{"compound": "Sr3Al2In4", "space_group": "C2/m", "method": "r²SCAN", "ΔE_f [eV per atom]": -0.47}
{"compound": "Ga₂SnTe", "space_group": "I4̄2d", "system": "[100] axis strained uniaxially by -1.5%", "method": "MS2", "calculated smallest direct gap [eV]": 0.156}
{"compound": "CS₂", "space_group": "Pa3̄", "system": "+0.8% (001) biaxial strain", "method": "SevenNet-l3i5+D3(BJ) (machine-learned potential)", "elastic strain energy [meV per atom]": 0.036, "⟨σ_∥⟩ (tension positive) [GPa]": 0.028}
{"compound": "Cs₄Pd₂SeTe₃", "space_group": "C2/m", "system": "Cm ordering, 0% unlike pairs", "method": "optPBE-vdW", "remark": "doubtful: it includes the strain energy of another functional's geometry", "ΔE_f [eV per atom]": -0.88}
{"compound": "MoNb₂V₃", "space_group": "R3̄m", "system": "-2% (0001) biaxial strain", "method": "PBEsol", "elastic strain energy [meV per atom]": 10.89, "⟨σ_∥⟩ (tension positive) [GPa]": -5.835}
{"compound": "Ca2Au2Cu3", "space_group": "C2/m", "method": "BEEF-vdW", "mean density of states in a window of roughly ±0.2 eV centred on E_F [states/eV per atom]": 0.317}
{"compound": "SnTi₃", "space_group": "Pm3̄m", "method": "PBEsol", "elastic stiffness constant C44 [GPa]": 92.32, "Poisson's ratio (Voigt–Reuss–Hill average)": 0.364}
{"compound": "scheelite CaO₄W", "method": "LDA", "remark": "doubtful", "hole conductivity effective mass (directional harmonic mean) [mₑ]": 1.960}
{"compound": "Hf₃Sn", "space_group": "Pm3̄n", "system": "at the lattice parameters of Nb₃Sn", "method": "PBEsol", "Poisson's ratio (Voigt–Reuss–Hill average)": 0.349, "longitudinal sound velocity v_l (polycrystalline) [km s⁻¹]": 4.473, "polycrystalline shear wave velocity [km s⁻¹]": 2.154, "θ_D from elastic constants [K]": 274.3}
{"compound": "C14H8S2", "space_group": "P21/c", "method": "r2SCAN+D4", "calculated VBM–CBM gap [eV]": 2.81, "measured": "optical gap = 3.25 eV (powder, absorption edge in diffuse reflectance)"}
{"compound": "CdCu₂HfSe₄", "space_group": "I4̄2m", "system": "[001] axis strained uniaxially by +0.5%", "method": "TASK", "calculated smallest direct gap [eV]": 1.491}
{"compound": "Pb2Mg6Se4Te3S", "space_group": "Fmm2", "system": "-2% biaxial strain in the (001) plane", "method": "r²SCAN", "average volume per atom [Å³ per atom]": 30.8}
{"compound": "MgCd2Hg2S5", "space_group": "R3m", "method": "HSE06", "mass density [g/cm^3]": 5.350, "mean nearest-neighbour distance [Å]": 2.524, "lattice parameter a [Å]": 4.149, "lattice parameter c [Å]": 50.63, "mean S-site bond distance (CN = 4) [Å]": 2.539}
{"compound": "As₂MoP₂W", "space_group": "Cm", "system": "+0.75% (010) biaxial strain", "method": "BLYP", "mean density of states in a window of roughly ±0.2 eV centred on E_F [states/eV per atom]": 0.177}
{"compound": "WAl5", "space_group": "R32", "system": "-2% biaxial strain in the (10-10) plane", "method": "EAM (force field)", "elastic strain energy [meV per atom]": 5.397, "⟨σ_∥⟩ (tension positive) [GPa]": -2.430}
{"compound": "CsF₆MnV", "space_group": "P312", "method": "LDA", "largest on-site spin moment [μ_B]": 4.555}